[r²SCAN+D3(BJ)] C28H12F4N4O2S2 (P-1), pressure: 3 GPa: cell length a = 6.459 Å, b-axis length = 7.544 Å, cell length c = 11.24 Å, ρ = 1.925 g/cc, mean nearest-neighbor separation = 1.235 Å, shortest N–X distance (X in the first shell) = 1.156 Å; vs measured: C28H12F4N4O2S2 (P-1): a = 7.971, b = 11.72, c = 7.066 Å (single crystal, 298 K, single-crystal X-ray diffraction, on the paper's own axes)
[PBEsol] AlFe2Hf (Fm-3m): cell length a = 5.944 Å, ρ = 10.03 g/cc, mean nearest-neighbor separation = 2.574 Å
[r2SCAN] tetragonal NbYO4 (I41/a), pressure: 6 GPa: cell length a = 5.143 Å, cell length c = 10.78 Å, ρ = 5.726 g/cc, mean nearest-neighbor separation = 1.943 Å, shortest O–X distance (X in the first shell) = 1.870 Å, longest O bond length in the first coordination shell = 1.870 Å; vs measured: NbYO4 (fergusonite, tetragonal, I41/a) at ambient pressure: density 5.7 g/cm³ (natural mineral); NbYO4 (scheelite type, I41/a) at ambient pressure: a = 5.186, c = 11.075 Å
[r²SCAN+D3(BJ)] 4Hb-TaS2 (P63/mmc), +0.5% biaxial strain in the (0001) plane: cell length a = 3.359 Å, cell length c = 23.76 Å, ρ = 7.013 g/cc, mean nearest-neighbor separation = 2.469 Å, shortest S–X distance (X in the first shell) = 2.463 Å, longest S bond length in the first coordination shell = 2.475 Å; vs measured: unstrained TaS2 (4Hb, P63/mmc): a = 3.332, c = 23.62 Å; unstrained TaS2 (hexagonal): density 6.86 g/cm³ (298 K)
[rev-vdW-DF2] PdS2O5 (C2/c), +1.2% biaxial strain in the (010) plane: cell length a = 11.73 Å, b-axis length = 6.187 Å, cell length c = 6.459 Å, ρ = 3.551 g/cc, mean nearest-neighbor separation = 1.604 Å, shortest S–X distance (X in the first shell) = 1.517 Å
[r2SCAN] Cd2PbRb2Se4 (C2/m): cell length a = 16.63 Å, b-axis length = 4.405 Å, cell length c = 8.240 Å, ρ = 5.360 g/cc, mean nearest-neighbor separation = 2.884 Å, β (conventional cell) = 109.4 °
[r2SCAN] SnMn4Se8 (R-3m), spin-unpolarized: cell length a = 6.815 Å, cell length c = 21.04 Å, ρ = 5.712 g/cc, mean nearest-neighbor separation = 2.450 Å
[r2SCAN] Al6Au5Ag3 (Amm2), pressure: 7.5 GPa: cell length a = 4.762 Å, b-axis length = 4.763 Å, cell length c = 19.19 Å, ρ = 11.22 g/cc, mean nearest-neighbor separation = 2.629 Å, shortest Al–X distance (X in the first shell) = 2.570 Å
[HSE06+D3] CF5NS2 (P-1): cell length a = 4.836 Å, b-axis length = 7.337 Å, cell length c = 7.946 Å, ρ = 2.197 g/cc, mean nearest-neighbor separation = 1.492 Å, shortest C–X distance (X in the first shell) = 1.215 Å; vs measured: a = 4.851, b = 7.407, c = 7.946 Å (single crystal, low-temperature single-crystal X-ray diffraction, on the paper's own axes)
[r2SCAN] Cu9Ca2Sr (R-3m), -1% biaxial strain parallel to (0001): cell length a = 5.191 Å, cell length c = 25.04 Å, ρ = 6.306 g/cc, mean nearest-neighbor separation = 2.641 Å, shortest Ca–X distance (X in the first shell) = 3.014 Å, longest Ca bond length in the first coordination shell = 3.571 Å
[r2SCAN] Cs2PtF6 (P-3m1): cell length a = 6.229 Å, cell length c = 4.983 Å, ρ = 5.701 g/cc, mean nearest-neighbor separation = 2.219 Å, shortest Pt–X distance (X in the first shell) = 1.960 Å, longest Pt bond length in the first coordination shell = 1.960 Å; vs measured: a = 6.225, c = 5.018 Å (298 K, powder X-ray diffraction)
[r2SCAN] Pd2Si (P-62m): cell length a = 6.477 Å, cell length c = 3.506 Å, ρ = 9.421 g/cc, mean nearest-neighbor separation = 2.462 Å; vs measured: a = 6.496 Å (Fe2P type (C22), Pd-rich limit), density 9.46 g/cm³ (hexagonal, large cell)
[r2SCAN] β-Sn: cell length a = 5.861 Å, cell length c = 3.215 Å, ρ = 7.139 g/cc, mean nearest-neighbor separation = 3.039 Å, shortest Sn–X distance (X in the first shell) = 3.039 Å, longest Sn bond length in the first coordination shell = 3.215 Å; vs measured: a = 5.83, c = 3.182 Å (beta-Sn, tetragonal, powder, XRD), density 7.31 g/cm³ (white tin (tetragonal))
[PBEsol] AgNpCsS3 (Cmcm): cell length a = 4.051 Å, b-axis length = 15.09 Å, cell length c = 10.25 Å, ρ = 6.082 g/cc, mean nearest-neighbor separation = 2.664 Å, shortest Ag–X distance (X in the first shell) = 2.442 Å; vs measured: a = 4.077 Å (single crystal, 100 K, single-crystal X-ray diffraction, on the paper's own axes)
[r2SCAN] InIr2Y (P63/mmc), +3% [1-100] uniaxial strain: cell length a = 4.623 Å, cell length c = 8.830 Å, ρ = 12.24 g/cc, mean nearest-neighbor separation = 2.688 Å, shortest Ir–X distance (X in the first shell) = 2.527 Å, longest Ir bond length in the first coordination shell = 3.362 Å
[r2SCAN] MAX-phase InZr2N, -1.6% biaxial strain parallel to (0001): cell length a = 3.240 Å, cell length c = 15.09 Å, ρ = 7.535 g/cc, mean nearest-neighbor separation = 2.477 Å, shortest N–X distance (X in the first shell) = 2.261 Å, longest N bond length in the first coordination shell = 2.261 Å; vs measured: unstrained InZr2N (MAX phase, P63/mmc): a = 3.27, c = 14.83 Å; unstrained InZr2N (hexagonal, P63/mmc): density 7.53 g/cm³ (X-ray density)